Formula, Symmetry, Case, Functional, Atomic volume [Å3/atom], expt.
In4TeSe2S, Cm, -3% biaxial strain in the (100) plane, HSE06+D3(BJ), 27.7, -
lithium cadmium thorium telluride (Li2CdThTe4), #10, -, PBEsol, 27.8, -
CsCl-type LaIn, #221, -, PBEsol, 29.5, -
Al-Ag-Zn compound AlAgZn, #187, -, WC, 16.1, -
sodium palladium hydride (Na2PdH6), #225, uniaxial strain ε = +3% along [001], r²SCAN+D3(BJ), 10.4, -
potassium nickel selenide (KNi2Se2), #139, 4 GPa, r2SCAN, 18.5, "KNi2Se2 (I4/mmm) at ambient pressure: volume 20.49 Å³/atom (300 K, diffraction)"
BiSBr, #11, +0.8% (100) biaxial strain, r²SCAN+D4+SOC, 30.6, unstrained BiSBr (Pnma): volume 26.00 Å³/atom (diffraction)
strontium magnesium platinum silicide (SrMgPtSi2), #22, -, HSE06, 19.3, -
Ba-Hg-Sn compound BaHgSn, #187, -, OFR2, 33.3, BaHgSn (P63/mmc): volume 33.17 Å³/atom (diffraction)
ordered AgGaS1.5Te0.5, #156, -, r²SCAN+D3(BJ), 23.6, -
CrPb3SeTe3, #160, -, r²SCAN+rVV10, 29.8, -
Ca2Zn2SiGe, P-6m2, -, MS0, 21.4, -
ordered Sn2ZnS1.5Se1.5, #156, -, HISS, 31.4, -
B3N2P, I-4m2, at 12 GPa, PBEsol, 7.3, -
tungsten boride (WB4), #194, -, r2SCAN, 8.3, -
HfSiO4, I41/amd, +3% biaxial strain in the (001) plane, OFR2, 11.1, unstrained HfSiO4 (I41/amd): volume 10.73 Å³/atom (diffraction)
Ba2Bi2O2Te3, C2/m, -, SevenNet-0 (machine-learned potential), 31.4, -
ordered Ba0.5Sr0.5NiSi, #74, -, AM05, 24.2, -
MgZn4O5, R3m, -, r²SCAN+D4, 11.7, -
gold gallium sulfide (AuGaS2), #84, -, r2SCAN, 28.5, -
MgNi2Al, P4/mmm, +0.75% uniaxial strain along [110], PBEsol, 12.7, -
calcium silver selenide (CaAg2Se4), #88, -, PBEsol, 23.9, -
lanthanum lutetium gold oxide (La3LuAu4O4), #107, -, optPBE-vdW, 20.2, -
BaSr3Cl4Br4, I4mm, -, HSE06, 32.4, -